First-principles data

When InP (F-43m) is measured, the volume is 25.41 Å³/atom (diffraction). With PBEsol, we obtain for zinc-blende InP [F-43m] a volume of 25.4 Å³ per atom.
With SCAN, we obtain for the lutetium yttrium gallium nitride Lu3Y2GaN6 [P-6m2] (remark: doubtful: it includes the strain energy of another functional's geometry) an energy of formation of -1.61 eV per atom.
Calculations on Zr3Ga intermetallic [P63/mmc] with TPSS yield a volume of 20.4 Å³ per atom.
Calculations on AuCu4In intermetallic [P3m1] with r2SCAN yield a density of 10.69 g/cm³, a mean distance to the nearest neighbour of 2.604 Å, a lattice constant a of 2.854 Å, a lattice constant c of 12.46 Å and a mean distance from the Cu site to its 12 nearest neighbours of 2.734 Å.
Calculations on InCu2SiS4 [I-42m] with PBEsol yield a density of states within about 0.2 eV of the Fermi level of 0.241 states/eV per atom.
With BLYP, we obtain for Cu2CdSiSeTe3 [Cm] (remark: doubtful: it includes the strain energy of another functional's geometry) an energy of formation of -0.23 eV per atom.
With r2SCAN, we obtain for Cs2P2SO5 [Imm2] (biaxially strained by +2% in the (001) plane) a lowest optical phonon at the zone centre (negative if imaginary) of -48.41 cm⁻¹, a mean electronic relative permittivity of 2.279 and a long-wavelength refractive index (mean over directions) of 1.510.
With HISS, we obtain for the cadmium platinum tin oxide CdPtSn2O6 [Cmmm] (at 1.5 gigapascals) (remark: doubtful) a calculated smallest direct gap of 2.637 eV.
Calculations on chalcopyrite GaAlN2 with CHGNet 0.3.0+D3(BJ) (machine-learned potential) yield a volume of 11.0 Å³ per atom.
With PBEsol, we obtain for the calcium manganese chromium selenide CaMnCr4Se8 [F-43m] (uniaxial strain ∥ [111]: -0.5%) a lowest optical phonon at the zone centre (negative if imaginary) of 73.06 cm⁻¹.
With r2SCAN, we obtain for the strontium gallium oxide SrGa4O7 [C2/c] (under uniaxial strain of +1.6% in the [001] direction, other dimensions fixed) (remark: without LO-TO splitting) a top optical phonon of 821 cm⁻¹.
With HSE06, we obtain for In3Al3Sb2As4 [P3m1] (biaxially strained by -2% in the (11-20) plane) a volume of 27.0 Å³ per atom.
With LDA, we obtain for Pb2Si3C3 [Pm] a density of states within about 0.2 eV of the Fermi level of 0.253 states/eV per atom.
Calculations on Ba2Au intermetallic [Cmce] with AM05 (remark: doubtful: it relaxed to a cell whose proportions differ from the given one's by over 8%) yield a lowest optical phonon at the zone centre (negative if imaginary) of 18.91 cm⁻¹.
Calculations on Ca3MgCu2 intermetallic [P4/mmm] with PET-OMat-S (machine-learned potential) yield a bulk modulus of 31 GPa.
Calculations on Pt2Ni2AgIrAl6 [I4mm] with HISS+SOC yield a density of states within about 0.4 eV of the Fermi level of 0.230 states/eV per atom.
With PBEsol+DMFT, we obtain for paramontroseite vanadium dioxide (biaxially strained by +2.4% in the (010) plane) a largest lasting moment of a d shell in the paramagnet of 0.721 μB, a largest instantaneous moment of a d shell of 1.589 μB and a mass enhancement of the quasiparticles of 2.157.
Calculations on RbKSe6At2 [R3] with r2SCAN yield a volume of 46.3 Å³ per atom.
Calculations on In4AlAs2Bi3 [Imm2] with PBEsol yield a volume of 32.5 Å³ per atom.
With r2SCAN, we obtain for the silver mercury indium selenide AgHg2InSe4 [I-42m] an energy of formation of -0.39 eV per atom.
With PBEsol, we obtain for GaInPSb [I212121] (remark: without LO-TO splitting) a top optical phonon of 317 cm⁻¹.
With rSCAN, we obtain for MgAg4Sn intermetallic [F-43m] (remark: doubtful: it includes the strain energy of another functional's geometry) an energy of formation of -0.01 eV per atom.
Calculations on the cadmium zinc telluride CdZnTe2 [Pmm2] with RS-DDH yield a calculated smallest direct gap of 1.692 eV.
As measured, unstrained MnGa2S4 (I-4) has a band gap of 3.47 eV (single crystal, in the basal plane, spectroscopic ellipsometry). With PBEsol+DMFT, we obtain for defect chalcopyrite manganese thiogallate (biaxially strained by -3% in the (001) plane) a calculated band gap of 2.77 eV.